Simulation summary

Calculations on a neutral missing phosphorus atom (site 4 of 4) in triclinic ordered Ga0.125Al0.875P0.5As0.5 [P1] (32-atom simulation cell) with Hartree-Fock (remark: doubtful: a missing or small moment may come from starting with too little spin, or none) yield a calculated maximum gap around the Fermi energy of 2.190 eV.
Calculations on tetragonal intermetallic TiMoPd [P4/nmm] with GGA-PBEsol yield a volume of 15 Å³/atom.
With HSE06 hybrid DFT, we obtain for the (110) surface plane of tetragonal Pb3SnSe4 (lead tin selenide) [P4/mmm] (15.1 Å thick film) (remark: doubtful) a surface energy of 0.1 J/m^2.
Calculations on the (100) surface of Ti4MoBi [C2/m] (14.3 Å film) with r2SCAN+SOC yield a WF of 3.6 eV.
Calculations on a phosphorus dopant on a boron site in tetragonal LaRu2In2B (lanthanum ruthenium indium boride) [P4/mmm] (substitution level 1/4) with MS0 (remark: doubtful: it includes the strain energy of another functional's geometry) yield an energy of substitution of -0.6 eV.
Calculations on orthorhombic intermetallic Ba4CuPt7 [Cmm2] (near configuration) with r2SCAN meta-GGA yield a d_min(Cu–Cu) of 2.839 Å.
Calculations on an aluminum dopant on a germanium site in orthorhombic Ba4Zn3Ge (barium zinc germanide) [Pmm2] (substitution level 1/4) with DFT-LDA (remark: doubtful: it includes the strain energy of another functional's geometry) yield an energy of substitution of 1.0 eV.
Calculations on cubic intermetallic MgPtIn [F-43m] with PBEsol+SOC yield a density of states within about 0.4 eV of the Fermi energy of 0.440 states/eV per atom.
With GGA-PBEsol, we obtain for the (10-10) surface plane of hexagonal ScMnGe (scandium manganese germanide) [P-62m] (11.3 Å thick film) a WF of 3.5 eV.
Calculations on BaPd2InGe [P4/nmm] with PET-OMAD-S (machine-learned potential) yield a G_VRH of 21.33 GPa, a polycrystalline Young's modulus (Hill) of 58.62 GPa, a second-order elastic constant C11 of 110.3 GPa, a second-order elastic constant C12 of 49.74 GPa, a second-order elastic constant C13 of 69.13 GPa and a second-order elastic constant C33 of 105.5 GPa.
With r2SCAN meta-GGA, we obtain for Cu substituting for Fe in Mn3FeP2 [Pm] (1 in 4) (remark: doubtful) a lattice constant a of 6.094 Å, a cell length b of 3.548 Å, a lattice parameter c of 6.872 Å, a mean dopant–neighbour distance over the 4 closest atoms of 2.338 Å and a per-atom volume change ΔV/V0 of 2.698 %.
With HSE06 hybrid DFT, we obtain for a neutral missing ruthenium atom in a sheet of RuS (ruthenium sulfide) (36-atom simulation cell) a density of states within about 0.4 eV of the Fermi energy of 0.214 states/eV per atom.
With HSE06 hybrid DFT, we obtain for monoclinic ordered Sn0.5Ge0.25Si0.25 [P2_1/m] an E_form of 0.1 eV per atom.
Calculations on an isolated sheet of rhombohedral Ag2RhCl6 (silver rhodium chloride) [R-3] (2-layer stack) with DFT-LDA (remark: doubtful) yield a WF of 6.8 eV.
With HSE06 hybrid DFT, we obtain for geikielite (MgTiO3) [R-3] a lattice constant a of 5.043 Å and a lattice parameter c of 13.87 Å. As measured, MgTiO3 (R-3) has a = 5.054, c = 13.905 Å (geikielite, powder, 298 K, after cooling from 890 C, X-ray diffraction).
With PET-OMAD-S (machine-learned potential), we obtain for the (010) surface plane of orthorhombic ordered AlP0.2As0.2Sb0.6 [Imm2] (8.4 Å thick film) a surface energy of 0.7 J/m^2.
Calculations on L21 YAu2In with HSE06 hybrid DFT (remark: doubtful: it includes the strain energy of another functional's geometry) yield an E_form of -0.8 eV per atom.
With rMS-RPBEl, we obtain for rhombohedral In3Se4 (indium selenide) [R-3m] a density of states within about 0.4 eV of the Fermi energy of 0.196 states/eV per atom.
Calculations on a neutral missing selenium atom in orthorhombic Sc3SeS2 [Immm] (30-atom simulation cell) with HISS yield a density of states within about 0.4 eV of the Fermi energy of 0.443 states/eV per atom.
With r2SCAN meta-GGA, we obtain for the (11-20) surface of CdInSbS [R3m] (11.0 Å film) a surface energy of 0.3 J/m^2.
With optPBE-vdW, we obtain for monoclinic NiNbO4 (nickel niobium oxide) [C2/m] a density of states within about 0.4 eV of the Fermi energy of 0.397 states/eV per atom.
With PBEsol0, we obtain for Gd substituting for In in delafossite CuInO2 [R-3m] (1 in 7) a calculated maximum gap around the Fermi energy of 2.638 eV, a calculated gap between the highest occupied and lowest unoccupied levels of 2.638 eV, a total spin magnetic moment of the cell of 7 μ_B and a highest spin moment of any atom of 6.924 μ_B.
Calculations on monoclinic Nb2GeO6 [Cc] with GGA-PBEsol yield an incompressibility of 103 GPa.
With GGA-PBEsol, we obtain for In substituting for Al (site 2 of 3) in Ti4TaAl5 [P4/mmm] (1 in 20) a density of states within about 0.4 eV of the Fermi energy of 0.800 states/eV per atom.
Calculations on a film with its surfaces parallel to the (110) planes of FeP4 (iron phosphide) (approximately 9 Å thick) with DFT-LDA yield a conduction band minimum below the vacuum level of 5.0 eV.
Calculations on the (010) surface plane of monoclinic ScOF [P2_1/c] (7.7 Å thick film) with r2SCAN meta-GGA yield a conduction band minimum below the vacuum level of 0.8 eV.
Calculations on Na substituting for Cu in B2 PdCu [Pm-3m] (1 in 16) with r2SCAN meta-GGA yield a lattice constant a of 2.993 Å, a mean dopant–neighbour distance over the 8 closest atoms of 2.658 Å and a per-atom volume change ΔV/V0 of 1.297 %.
With GGA-PBEsol, we obtain for wolframite-type MgWO4 [P2/c] a volume of 11 Å³/atom. Experiment gives it a volume of 10.98 Å³/atom (diffraction).
With r2SCAN meta-GGA, we obtain for the (001) surface plane of tetragonal intermetallic SrPd4In6 [I-42m] (10.0 Å thick film) a surface energy of 1.0 J/m^2.
Calculations on a neutral Al vacancy (site 1 of 3) in Sr2CaAg2Al7 [C2/m] (36-atom cell, from the pure elements) with r2SCAN+D4 (remark: doubtful: it includes the strain energy of another functional's geometry) yield an E_form of 1.5 eV.
Calculations on orthorhombic Y7Ni2Te2 (yttrium nickel telluride) [Imm2] with SOGGA yield a density of states within about 0.4 eV of the Fermi energy of 0.930 states/eV per atom.
Calculations on Rb substituting for K in KBS2 [R-3c] (1 in 6) with B3PW91 yield a calculated maximum gap around the Fermi energy of 4.240 eV and a calculated gap between the highest occupied and lowest unoccupied levels of 4.240 eV.